Calculations on Al3InP2As2 (R3m) with r2SCAN meta-GGA yield an atomic volume of 23.0 A^3/atom.
With r2SCAN+D3(BJ), we obtain for NbZr3Se8 (R-3m) an atomic volume of 25.1 A^3/atom.
Calculations on wolframite-type MoFeO4 (P2/c) with DFT (PBEsol) yield an atomic volume of 10.5 A^3/atom.
Calculations on PtScMg (Pnma) with DFT (PBEsol) yield an atomic volume of 18.6 A^3/atom.
Calculations on Ni6SiS2 (I4mm) with DFT (PBEsol) yield an atomic volume of 11.8 A^3/atom.
Calculations on BiGaSn2In4 (P-4m2) with r2SCAN meta-GGA yield an atomic volume of 26.6 A^3/atom.
With r2SCAN meta-GGA, we obtain for Ti4N5 (I4/m) an atomic volume of 10.2 A^3/atom.
Calculations on Al4Ir3 (C2/m) with BEEF-vdW yield an atomic volume of 15.2 A^3/atom.
With HSE06 hybrid DFT, we obtain for Zn3BeSeTe3 (Cm) an atomic volume of 25.8 A^3/atom.
With DFT (PBEsol), we obtain for Al4Sb3P (Imma) an atomic volume of 28.2 A^3/atom.
Calculations on Sn4Ge4Se7S5 (P1) with r2SCAN+rVV10 yield an atomic volume of 26.8 A^3/atom.
Calculations on Pd4Pt4Mg (I4/mmm) with HSE06 hybrid DFT yield an atomic volume of 15.0 A^3/atom.
With r2SCAN meta-GGA, we obtain for Cs2UBr6 (Fm-3m) an atomic volume of 39.0 A^3/atom.
With r2SCAN meta-GGA, we obtain for YRuSi (P4/nmm) an atomic volume of 19.2 A^3/atom.
With r2SCAN meta-GGA, we obtain for AlPd3Ni3Ta (Fmm2) an atomic volume of 13.3 A^3/atom.
With PET-OMat-S (machine-learned potential), we obtain for PtS (P42/m) an atomic volume of 17.5 A^3/atom. Experimentally, PtS (P42/mmc) has a volume of 18.36 Å³/atom (diffraction).
With PET-OMAD-S (machine-learned potential), we obtain for Pb2RbCsBr6 (P4/mmm) an atomic volume of 40.4 A^3/atom.
Calculations on Rh3RuZr4 (Amm2) with r2SCAN+rVV10 yield an atomic volume of 17.7 A^3/atom.
With DFT (PBEsol), we obtain for Mg4ZnNi3O8 (P-6m2) (remark: doubtful) an atomic volume of 10.7 A^3/atom.
Calculations on RhClI2 (C2/m) with rVV10 yield an atomic volume of 30.2 A^3/atom.
With PET-OMat-S (machine-learned potential), we obtain for In3AgIr2Y3 (P-62m) an atomic volume of 22.1 A^3/atom.
With DFT (PBEsol), we obtain for Mo2W3Ge2Si8 (C2/m) an atomic volume of 13.6 A^3/atom.
With DFT (PBEsol), we obtain for Ga3CdPd8 (P1) an atomic volume of 14.8 A^3/atom.
With SevenNet-0 (machine-learned potential), we obtain for A15 PtMo3 (Pm-3n) an atomic volume of 15.8 A^3/atom. As measured, it has a volume of 15.50 Å³/atom (diffraction).